Simulation summary

| Compound | Symmetry | Case | Method | Remark | Vacuum work function [eV] | lab value |
|---|---|---|---|---|---|---|
| MoW2Si6 | C222 | (001)-oriented surface, thickness t = 6.6 Å | LDA | - | 4.56 | - |
| CoGa3 | P42/mnm | (100) surface, 12.5 Å film | PBE | - | 4.48 | - |
| hcp Mg | P63/mmc | (0001) surface, 5.2 Å film | PBEsol | - | 3.81 | work function 3.84 eV (hcp, (0001) face) |
| ZrTiSi2 | P21/m | (010) surface, 5.6 Å film | PBE | - | 3.90 | - |
| beta-MoSi2 | P6222 | (0001)-oriented surface, thickness t = 13.1 Å | PW91 | - | 4.20 | MoSi2 (I4/mmm): work function 4.73 eV |
| LiFeN | P63mc | (11-20) surface, 4.4 Å film | PBEsol | doubtful | 3.67 | - |
| ordered W0.5Mo0.5N | P3m1 | (11-20)-oriented surface, thickness t = 7.3 Å | PBEsol | - | 4.38 | - |
| CdAg2Li | Fm-3m | (110)-oriented surface, thickness t = 6.9 Å | PBE+D3(BJ) | - | 3.95 | - |
| InBi | P4/nmm | (100) surface, 9.9 Å film | PBE | - | 3.95 | - |
| PtSeTe | P3m1 | (11-20)-oriented surface, thickness t = 7.8 Å | rev-vdW-DF2 | - | 5.12 | - |
| Na3As-type Rb3As | P63/mmc | (0001) surface, 16.3 Å film | PBE | doubtful | 1.98 | - |
| AlBCO | P3m1 | sheet, 5 layers | LDA | doubtful | 3.37 | - |
| ordered W0.5Mo0.5 | Cmmm | (010)-oriented surface, thickness t = 4.4 Å | PBE | - | 4.63 | - |
| collapsed tetragonal Fe2CaAs2 | - | (100)-oriented surface, thickness t = 3.9 Å | optB88-vdW | doubtful | 4.49 | Fe2CaAs2 (122-type iron arsenide, I4/mmm): work function 2.7 eV ((001) face, photoemission spectroscopy) |
| AgMo | P21/m | (010)-oriented surface, thickness t = 12.3 Å | r²SCAN+SOC | - | 4.48 | - |
| HfVSe4 | P2/m | sheet, 1 layer | PBE+D3(BJ) | - | 5.35 | - |